Calculated properties

r²SCAN+rVV10 run on ZnBe4PoTe4 [R3m, rhombohedral] finished: compression modulus = 57 GPa
r2SCAN meta-GGA run on Y3CuO [Cmcm, orthorhombic] (remark: the magnetic order is undecided) finished: highest magnetic moment on any atom = 0.07 μB, spontaneous magnetization = 0.06 T, magnitude of the spin polarization at the Fermi level = 30 %
r2SCAN meta-GGA run on CaLuSi2 [P2_1/m, monoclinic] finished: calculated band gap E_g = 0.00 eV
r²SCAN+rVV10 run on Sr2CaF6(10-12) [P-3m1, trigonal] finished: surface energy = 0.52 J/m2
HSE06 hybrid DFT run on Dy2O3 [R-3m] (remark: 4f levels left out) finished: calculated direct band gap = 5.05 eV [lab value: Dy2O3 (Ia-3): band gap = 4.9 eV (optical edge)]
r2SCAN meta-GGA run on NdTbGaAlO6(-112) [P-1, triclinic], against: GaN (remark: 4f levels left out) finished: IE (semilocal DFT) = 7.20 eV, electron affinity (semilocal DFT) = 1.38 eV
r2SCAN meta-GGA run on LiMg15Al2Te18 [P-1, triclinic] finished: calculated band gap E_g = 2.61 eV
r2SCAN meta-GGA run on MgCdTe2 [Cmmm, orthorhombic] finished: formation energy = -0.77 eV/atom
r2SCAN meta-GGA run on CsRuRh3GeAs2 [Cmmm, orthorhombic] finished: ρ = 7.57 g/cm^3, energy above the convex hull of competing phases = 80 meV atom⁻¹, atomization energy per atom = 4.63 eV/atom, density of states at the Fermi energy = 0.33 per eV per atom
RPBE run on NiCu4Zn [C2], (001) surface (remark: relaxed again to a volume 8% larger than its try's) finished: RPBE adsorption energy of H = -0.24 eV
RPA, on RPBE's structures run on RhCuGa2(110) [Cmme, orthorhombic], sites: 1 finished: RPA adsorption energy of H = -0.22 eV
r2SCAN meta-GGA run on VB2 [R-3m] finished: elastic shear modulus = 242 GPa, Young's modulus (Y) = 561 GPa [lab value: VB2 (P6/mmm): Young's modulus = 510 GPa]
DFT-LDA run on Ni9Sn4Te8 [P63/mmc] finished: ρ = 8.57 g/cm^3, energy above the convex hull of competing phases = -5 meV atom⁻¹, density of states at the Fermi energy = 0.60 per eV per atom
HSE06 hybrid DFT run on Y4Ga2O9 [P2_1/c, monoclinic] finished: formation energy = -3.14 eV/atom
r2SCAN meta-GGA run on Lu6Nb3C8 [P1, triclinic] finished: compression modulus = 146 GPa
r2SCAN meta-GGA run on CdBeS2 [I-42d] finished: mean atomic volume = 19.0 Å³ per atom
r2SCAN meta-GGA run on Ba6ZnSnO2 [Amm2, orthorhombic] finished: formation energy = -1.25 eV/atom
r2SCAN meta-GGA run on BaNb8O14 [Pbam, orthorhombic] finished: formation energy = -2.78 eV/atom
HSE06 hybrid DFT run on LaNb3O6 [P-62m, hexagonal] finished: calculated band gap E_g = 2.04 eV
r²SCAN+rVV10 run on Cs7SbTe2(101) [Immm, orthorhombic] finished: electron affinity (semilocal DFT) = 1.03 eV, IE (semilocal DFT) = 1.67 eV
r2SCAN meta-GGA run on BeSiP2 [I-42d] finished: ρ = 2.46 g/cm^3, energy above the convex hull of competing phases = -153 meV atom⁻¹, atomization energy per atom = 4.26 eV/atom
r2SCAN meta-GGA run on MnPd4 [I4/m, tetragonal] finished: formation energy = -0.29 eV/atom
r²SCAN+rVV10 run on Cu2HgGeTe2S2 [Fmm2, orthorhombic] finished: net magnetization = 0.00 Bohr magnetons per atom
r2SCAN meta-GGA run on Th13N14 [P-1] finished: surface energy γ of the lowest-energy face in its most stable termination = 0.92 J/m2, work function of the most stable termination of the lowest-energy surface = 1.92 eV
r2SCAN meta-GGA run on Yb2LuNbO6 [P2_1/c, monoclinic] finished: elastic shear modulus = 78 GPa, Young's modulus (Y) = 204 GPa
r2SCAN meta-GGA run on CaGd2ThS6 [Pmn21] finished: Wulff-shape surface energy Σγ_hkl A_hkl/ΣA_hkl = 0.68 J/m2, flatness of the equilibrium crystal habit = 1.66
the study of adsorption in HSE06+D4 (starting from r²SCAN's structures) run on Sr4IrO6(11-20) [R-3c, rhombohedral] finished: adsorption energy of hydrogen from HSE06 with the D4 dispersion correction = -1.12 eV
r²SCAN+rVV10 run on MgAl2ON2HF [P-3m1, trigonal] finished: net magnetization = 0.00 Bohr magnetons per atom
HSE06 hybrid DFT run on Sr3In2O6 [R-3c, rhombohedral] finished: calculated band gap E_g = 3.90 eV
r2SCAN meta-GGA run on TaBO4 (tantalum orthoborate) [I4_1/amd, tetragonal], (101) face finished: ionization potential = 7.48 eV
r²SCAN+U run on GaVO4 (gallium orthovanadate) [P3_121, trigonal], (10-10) face (remark: perhaps lowered by a distortion) finished: surface energy = 0.84 J/m2
r²SCAN+rVV10 run on HgSnAs2 [P-4m2, tetragonal] finished: formation energy = -0.01 eV/atom